{"formula": "boron(III) bromide", "sg": "P6_3/m", "xc": "HSE06+D3", "theoretical band gap [eV]": 5.07}
{"formula": "calcite calcium carbonate", "case": "external pressure of 16 GPa", "xc": "GLLB-SC", "theoretical band gap [eV]": 8.77}
{"formula": "AlAgNi2", "sg": "Fmmm", "xc": "LAK", "theoretical band gap [eV]": 0.00}
{"formula": "Sn3NiBa", "sg": "I4mm", "case": "(001) biaxial strain, ε = -2%", "xc": "hybrid DFT (HSE06)", "theoretical band gap [eV]": 0.00}
{"formula": "Al4PAs2Sb", "sg": "R3m", "xc": "PBE0", "theoretical band gap [eV]": 1.77}
{"formula": "ZnAg2Au", "sg": "C2/m", "xc": "hybrid DFT (HSE06)", "theoretical band gap [eV]": 0.00}
{"formula": "LiZn2GaS4", "sg": "I-42m", "xc": "DFT (PBEsol)", "theoretical band gap [eV]": 2.50}
{"formula": "monoclinic zinc molybdenum oxide", "measured": "band gap 3.22 eV (wolframite)", "xc": "DFT-LDA", "theoretical band gap [eV]": 2.06}
{"formula": "In5P3Sb2", "sg": "I-4m2", "xc": "hybrid DFT (HSE06)", "theoretical band gap [eV]": 0.51}
{"formula": "AlGa2BN4", "sg": "P-42m", "case": "+1.5% equibiaxial strain in (001), other strain components zero", "xc": "DD-r2SCANH", "theoretical band gap [eV]": 4.52}
{"formula": "Al2InP2Sb", "sg": "I-4m2", "case": "external pressure of 2 GPa", "xc": "DFT (r2SCAN)", "theoretical band gap [eV]": 1.25}
{"formula": "ZnMgCdTe3", "sg": "Cm", "xc": "DSH", "theoretical band gap [eV]": 2.75}
{"formula": "In6Zr3HfMg2", "sg": "I4mm", "xc": "DFT (PBEsol)", "theoretical band gap [eV]": 0.00}
{"formula": "C6N6O3", "sg": "P63/m", "case": "at 1 GPa", "xc": "HSE06+D3(BJ)", "theoretical band gap [eV]": 3.60}
{"formula": "AlGaCu2Te4", "sg": "I-42m", "measured": "AlGaCu2Te4 (alloy, I-42d): band gap 1.45 eV (nanostructure)", "xc": "HISS+SOC", "theoretical band gap [eV]": 1.10}
{"formula": "Al2Be2Si2P5N", "sg": "P1", "xc": "GW (G₀W₀@r2SCAN)", "theoretical band gap [eV]": 1.90}
{"formula": "Al4Fe5Si", "sg": "P4/mmm", "xc": "PBEsol+SOC", "theoretical band gap [eV]": 0.00}
{"formula": "Zn2CdSeTe2", "sg": "I-4m2", "xc": "hybrid DFT (HSE06)", "theoretical band gap [eV]": 1.69}
{"formula": "SnCu6Ge", "sg": "P-6m2", "xc": "DFT (r2SCAN)", "theoretical band gap [eV]": 0.00}
{"formula": "Li2RbSb", "sg": "R-3m", "xc": "DFT-LDA", "theoretical band gap [eV]": 0.39}
{"formula": "In3NaP2Te2", "sg": "P-4m2", "case": "(001) biaxial strain, ε = -3%", "xc": "DFT-LDA", "theoretical band gap [eV]": 0.17}
{"formula": "Pt3Cu2", "sg": "P-3m1", "case": "in the unit cell of Cu2Al3", "xc": "LAK", "theoretical band gap [eV]": 0.00}
{"formula": "CuPt-ordered GaAlAs2", "sg": "R3m", "case": "+1.5% biaxial strain in the (0001) plane, other dimensions held", "xc": "HSE12s", "theoretical band gap [eV]": 1.52}
{"formula": "AsOF", "sg": "Pna21", "case": "+1% uniaxial strain along [001]", "xc": "r2SCAN-L", "theoretical band gap [eV]": 4.27}
{"formula": "GaIn2As3", "sg": "P3m1", "case": "in the unit cell of In2GaP3", "xc": "PBE0", "theoretical band gap [eV]": 1.57}
{"formula": "InZrY", "sg": "P6_3/mmc", "case": "in the unit cell of ScZrIn", "xc": "DFT (PBEsol)", "theoretical band gap [eV]": 0.00}
{"formula": "L12 Cu3Pd", "measured": "Cu3Pd (Fm-3m): band gap 0 eV (a metal, no gap)", "xc": "r2SCAN+rVV10", "theoretical band gap [eV]": 0.00}
{"formula": "Zn2Mg4S4TeSe", "sg": "Cm", "case": "+4.5% [001]/[010] shear strain", "xc": "M06-HF", "theoretical band gap [eV]": 7.82}
{"formula": "ZnRhPtTa", "sg": "I-4m2", "xc": "LDA (VWN)", "theoretical band gap [eV]": 0.00}
{"formula": "ZnCoZrSc", "sg": "P4mm", "case": "+1.5% [001]/[100] shear strain", "xc": "PBEsol+DMFT", "theoretical band gap [eV]": 0.00}
{"formula": "Li2SiS3", "sg": "Cc", "xc": "hybrid DFT (HSE06)", "theoretical band gap [eV]": 4.33}
{"formula": "Al3CuNiPt", "sg": "Amm2", "xc": "DFT (r2SCAN)", "theoretical band gap [eV]": 0.00}